Simulation summary

Task: estimate the r2SCAN+DMFT at 600 K with no U on the anions result for O4 V1 W1 in Cmmm (double counting: following, bands: r2scan, kelvin: 600, wavelength: 633) (remark: as a metal, which may be false).
Answer: paramagnetic band gap in the DMFT optical calculation 0.0 eV, 633 nm optical reflectivity within DMFT 24 %, DMFT absorption coefficient at 633 nm 9.6 per μm, DMFT optical conductivity integrated up to 0.5 eV, normalized to the band-structure value 3 %, solar absorptance α<sub>s</sub> of the smooth metallic surface (DMFT) 78 % and visible light transmittance of a 10 nm metal film (DMFT) 62 %

Task: estimate the r2SCAN+DMFT at 600 K with no U on the anions result for Cr12 O17 S1 in C2 (double counting: following, bands: r2scan, kelvin: 600, wavelength: 633).
Answer: paramagnetic band gap in the DMFT optical calculation 1.6 eV, 633 nm optical reflectivity within DMFT 27 %, DMFT absorption coefficient at 633 nm 7.3 per μm, photon energy at α = 5 × 10⁴ cm⁻¹ for an insulator in DMFT 1.8 eV and solar absorptance α<sub>s</sub> of the 200 nm insulating film (DMFT) 46 %

Q: What does r2SCAN+DMFT at 600 K with no U on the anions give for Nb2 O4 V1 in Pnnm (double counting: following, bands: r2scan, kelvin: 600, wavelength: 633)?
A: The paramagnetic band gap in the DMFT optical calculation is 1.5 eV, the 633 nm optical reflectivity within DMFT is 31 %, the DMFT absorption coefficient at 633 nm is 12.2 per μm, the photon energy at α = 5 × 10⁴ cm⁻¹ for an insulator in DMFT is 1.7 eV and the solar absorptance α<sub>s</sub> of the 200 nm insulating film (DMFT) is 53 %.

Task: estimate the r2SCAN+DMFT at 600 K with no U on the anions result for Cr1 O4 V2 in Imma (double counting: following, bands: r2scan, kelvin: 600, wavelength: 633).
Answer: paramagnetic band gap in the DMFT optical calculation 1.5 eV, 633 nm optical reflectivity within DMFT 22 %, DMFT absorption coefficient at 633 nm 6.5 per μm, photon energy at α = 5 × 10⁴ cm⁻¹ for an insulator in DMFT 1.9 eV and solar-weighted absorptance of a 200 nm layer from dynamical mean-field theory 48 %

Task: estimate the r2SCAN+DMFT at 600 K with no U on the anions result for Cr3 O5 in C2/c (double counting: following, bands: r2scan, kelvin: 600, wavelength: 633).
Answer: paramagnetic band gap in the DMFT optical calculation 0.0 eV, 633 nm optical reflectivity within DMFT 20 %, DMFT absorption coefficient at 633 nm 13.4 per μm, DMFT optical conductivity integrated up to 0.5 eV, normalized to the band-structure value 14 %, solar absorptance α<sub>s</sub> of the smooth metallic surface (DMFT) 77 % and visible light transmittance of a 10 nm metal film (DMFT) 69 %

Task: estimate the PBEsol+DMFT at 600 K with no U on the anions result for Mn3O4 in I41/amd (double counting: following, bands: pbesol, kelvin: 600, wavelength: 633).
Answer: paramagnetic band gap in the DMFT optical calculation 1.5 eV, 633 nm optical reflectivity within DMFT 15 %, DMFT absorption coefficient at 633 nm 2.5 per μm, photon energy at α = 5 × 10⁴ cm⁻¹ for an insulator in DMFT 2.6 eV and solar-weighted absorptance of a 200 nm layer from dynamical mean-field theory 31 %

Task: estimate the PBEsol+DMFT at 600 K with no U on the anions result for Fe1 O6 Pt3 in Cmmm (double counting: following, bands: pbesol, kelvin: 600, wavelength: 633).
Answer: paramagnetic band gap in the DMFT optical calculation 0.5 eV, 633 nm optical reflectivity within DMFT 35 %, DMFT absorption coefficient at 633 nm 20.1 per μm, photon energy at α = 5 × 10⁴ cm⁻¹ for an insulator in DMFT 0.8 eV and solar absorptance α<sub>s</sub> of the 200 nm insulating film (DMFT) 86 %

Task: estimate the r2SCAN+DMFT at 600 K with no U on the anions result for Ta6V3O11 in P-3m1 (double counting: following, bands: r2scan, kelvin: 600, wavelength: 633).
Answer: paramagnetic band gap in the DMFT optical calculation 1.4 eV, 633 nm optical reflectivity within DMFT 32 %, DMFT absorption coefficient at 633 nm 7.5 per μm, photon energy at α = 5 × 10⁴ cm⁻¹ for an insulator in DMFT 1.8 eV and solar absorptance α<sub>s</sub> of the 200 nm insulating film (DMFT) 51 %

Task: estimate the r2SCAN+DMFT at 600 K with no U on the anions result for Ti2O3 in C2/c (double counting: following, bands: r2scan, kelvin: 600, wavelength: 633) (remark: as a metal, which may be false).
Answer: paramagnetic band gap in the DMFT optical calculation 0.0 eV and DMFT optical conductivity integrated up to 0.5 eV, normalized to the band-structure value 100 %
Measurements on Ti2O3 (corundum, R-3c) find a band gap of 0.1 eV (approximate, low-temperature insulating phase).

Task: estimate the r2SCAN+DMFT at 600 K with no U on the anions result for O6 Ru1 W1 Y1 in Pna2<sub>1</sub> (double counting: following, bands: r2scan, kelvin: 600, wavelength: 633) (remark: as a metal, which may be false).
Answer: paramagnetic band gap in the DMFT optical calculation 0.0 eV, 633 nm optical reflectivity within DMFT 23 %, DMFT absorption coefficient at 633 nm 6.2 per μm, DMFT optical conductivity integrated up to 0.5 eV, normalized to the band-structure value 20 %, solar absorptance α<sub>s</sub> of the smooth metallic surface (DMFT) 79 % and visible light transmittance of a 10 nm metal film (DMFT) 69 %

Task: estimate the PBEsol+DMFT at 600 K with no U on the anions result for Fe2 O7 Pt2 in P-1 (double counting: following, bands: pbesol, kelvin: 600, wavelength: 633).
Answer: paramagnetic band gap in the DMFT optical calculation 0.8 eV, 633 nm optical reflectivity within DMFT 29 %, DMFT absorption coefficient at 633 nm 15.6 per μm, photon energy at α = 5 × 10⁴ cm⁻¹ for an insulator in DMFT 1.3 eV and solar-weighted absorptance of a 200 nm layer from dynamical mean-field theory 74 %

Task: estimate the r2SCAN+DMFT at 600 K with no U on the anions result for Ni1 O3 V1 in P-1 (double counting: following, bands: r2scan, kelvin: 600, wavelength: 633) (remark: as a metal, which may be false).
Answer: paramagnetic band gap in the DMFT optical calculation 0.0 eV and 633 nm optical reflectivity within DMFT 20 %

Q: What does PBEsol+DMFT at 600 K with no U on the anions give for Mn1 O6 Pb2 Ti1 in I4mm (double counting: following, bands: pbesol, kelvin: 600, wavelength: 633)?
A: The paramagnetic band gap in the DMFT optical calculation is 1.6 eV, the 633 nm optical reflectivity within DMFT is 31 %, the DMFT absorption coefficient at 633 nm is 6.5 per μm, the photon energy at α = 5 × 10⁴ cm⁻¹ for an insulator in DMFT is 1.9 eV and the solar absorptance α<sub>s</sub> of the 200 nm insulating film (DMFT) is 40 %.

Task: estimate the PBEsol+DMFT at 600 K with no U on the anions result for delafossite CuFeO<sub>2</sub> in R-3m (double counting: following, bands: pbesol, kelvin: 600, wavelength: 633).
Answer: paramagnetic band gap in the DMFT optical calculation 1.8 eV, 633 nm optical reflectivity within DMFT 20 %, DMFT absorption coefficient at 633 nm 0.3 per μm, photon energy at α = 5 × 10⁴ cm⁻¹ for an insulator in DMFT 2.6 eV and solar-weighted absorptance of a 200 nm layer from dynamical mean-field theory 20 %
In experiments on CuFeO2 (delafossite, R-3m), the band gap is 1.5 eV (indirect, approximate).

Q: What does PBEsol+DMFT at 600 K with no U on the anions give for Ba1 Mn1 O6 Pb1 Ti1 in R3m (double counting: following, bands: pbesol, kelvin: 600, wavelength: 633)?
A: The paramagnetic band gap in the DMFT optical calculation is 1.5 eV, the 633 nm optical reflectivity within DMFT is 30 %, the DMFT absorption coefficient at 633 nm is 5.7 per μm, the photon energy at α = 5 × 10⁴ cm⁻¹ for an insulator in DMFT is 1.9 eV and the solar absorptance α<sub>s</sub> of the 200 nm insulating film (DMFT) is 41 %.

Task: estimate the r2SCAN+DMFT at 600 K with no U on the anions result for O6 Ti3 Y1 in Ia-3 (double counting: following, bands: r2scan, kelvin: 600, wavelength: 633) (remark: as a metal, which may be false).
Answer: paramagnetic band gap in the DMFT optical calculation 0.0 eV, 633 nm optical reflectivity within DMFT 10 %, DMFT absorption coefficient at 633 nm 10.8 per μm, DMFT optical conductivity integrated up to 0.5 eV, normalized to the band-structure value 45 %, solar absorptance α<sub>s</sub> of the smooth metallic surface (DMFT) 82 % and visible light transmittance of a 10 nm metal film (DMFT) 85 %

Q: What does r2SCAN+DMFT at 600 K with no U on the anions give for ilmenite-type NiMnO<sub>3</sub> (double counting: following, bands: r2scan, kelvin: 600, wavelength: 633)?
A: The paramagnetic band gap in the DMFT optical calculation is 1.8 eV, the DMFT absorption coefficient at 633 nm is 4.0 per μm and the solar-weighted absorptance of a 200 nm layer from dynamical mean-field theory is 37 %.
Measurements on NiMnO3 (rhombohedral, R-3) find a band gap of 2.2 eV (nanostructure, UV-visible absorption).

Task: estimate the r2SCAN+DMFT at 600 K with no U on the anions result for Co1 Mn2 Ni1 O6 in R3 (double counting: following, bands: r2scan, kelvin: 600, wavelength: 633).
Answer: paramagnetic band gap in the DMFT optical calculation 1.8 eV, 633 nm optical reflectivity within DMFT 24 %, DMFT absorption coefficient at 633 nm 5.9 per μm, photon energy at α = 5 × 10⁴ cm⁻¹ for an insulator in DMFT 1.9 eV and solar-weighted absorptance of a 200 nm layer from dynamical mean-field theory 39 %

Task: estimate the r2SCAN+DMFT at 600 K with no U on the anions result for inverse spinel NiMn<sub>2</sub>O<sub>4</sub> in P4<sub>1</sub>22 (double counting: following, bands: r2scan, kelvin: 600, wavelength: 633) (remark: with a gap that is probably too wide).
Answer: paramagnetic band gap in the DMFT optical calculation 2.3 eV, 633 nm optical reflectivity within DMFT 15 %, DMFT absorption coefficient at 633 nm 0.0 per μm, photon energy at α = 5 × 10⁴ cm⁻¹ for an insulator in DMFT 2.6 eV and solar-weighted absorptance of a 200 nm layer from dynamical mean-field theory 16 %

Q: What does PBEsol+DMFT at 600 K with no U on the anions give for Mn3 Nb6 O11 in P-3m1 (double counting: following, bands: pbesol, kelvin: 600, wavelength: 633)?
A: The paramagnetic band gap in the DMFT optical calculation is 0.3 eV, the 633 nm optical reflectivity within DMFT is 40 %, the DMFT absorption coefficient at 633 nm is 31.2 per μm, the photon energy at α = 5 × 10⁴ cm⁻¹ for an insulator in DMFT is 1.4 eV and the solar absorptance α<sub>s</sub> of the 200 nm insulating film (DMFT) is 77 %.